DFT results

At the DFT (PBEsol) level, MnFe2Al intermetallic (I4/mmm, no. 139) (+2% biaxial strain in the (100) plane) shows a volume of 11 Å³/atom.

According to DFT (PBE), GaAlP2 (gallium aluminum phosphide) (P-4m2, no. 115) (+0.5% biaxial strain in the (001) plane) (remark: doubtful) has an electron band mass of 0.29 m_e.

According to DFT (PBEsol), Ca5CdO6 (calcium cadmium oxide) (Cm, no. 8) (-0.75% uniaxial strain along [100]) has a maximum first-shell Ca–neighbour separation r_max of 2.389 Å and a mean ε_trans of 0.230 %.

According to DFT (PBEsol), FeSb2 (iron antimonide) (Pnnm, no. 58) (remark: doubtful) has an electronic density of states near the Fermi level (within about 0.2 eV) of 0.492 states/eV per atom.

According to DFT (PBE), Ga3O4 (gallium oxide) (Fd-3m, no. 227) has a volume of 11 Å³/atom.

At the PET-OMAD-S+D3(BJ) (machine-learned potential) level, Sc3Ga2N5 (scandium gallium nitride) (C2/m, no. 12) shows a bulk modulus of 219 GPa.

At the DFT (PBEsol) level, BeZnSe2 (beryllium zinc selenide) (R3m, no. 160) (remark: without LO-TO splitting) shows an ω_max(Γ) of 514 cm⁻¹.

According to DFT (PBE), cubic CaHfO3 has a volume of 14 Å³/atom.

At the DFT (PBE) level, TaOS (Pmn21, no. 31) (at 3 GPa) shows an electronic density of states near the Fermi level (within about 0.2 eV) of 0.461 states/eV per atom.

Experiment gives YNbO4 (monoclinic fergusonite, C2/c) a band gap of 4.55 eV (powder, UV-vis diffuse reflectance). At the GW (G0W0 from PBE) level, YNbO4 (yttrium niobium oxide) (P-4m2, no. 115) shows a theoretical direct gap Eg,dir of 3.237 eV.

Measurements on unstrained Si (Fd-3m) find a volume of 20.02 Å³/atom (diffraction). At the DFT (PBE) level, open-framework Si (Si24) (-1.5% biaxial strain in the (001) plane) shows a volume of 22 Å³/atom.

At the r2SCAN+rVV10 level, Sn5MgO6 (tin magnesium oxide) (P4mm, no. 99) shows an orientationally averaged effective hole mass (harmonic average) of 1.326 m_e.

According to MACE-MPA-0 (machine-learned potential), a 2D sheet of In2SeS has a mean 2D Young's modulus of 51.49 N/m.

At the DFT (PBEsol) level, vacancy-ordered double perovskite Rb2ZrCl6 shows a bulk modulus of 13 GPa.

According to MACE-MPA-0 (machine-learned potential), LaGdO2Te (P3m1, no. 156) has a bulk modulus of 87 GPa.

According to MACE-MPA-0 (machine-learned potential), GaInO3 (gallium indium oxide) (R-3c, no. 167) has an E_form of -1.8 eV/atom.